Calculated properties

According to DFT-r2SCAN, GaNi₂Ca₂C in Immm has a V/N of 17.8 Å3/atom.
At the MACE-MPA-0 (machine-learned potential) level, tetragonal CaTiO3 in I4/mcm shows a V/N of 11.5 Å3/atom. As measured, CaTiO3 (I4/mcm) has a volume of 11.76 Å³/atom (298 K, diffraction).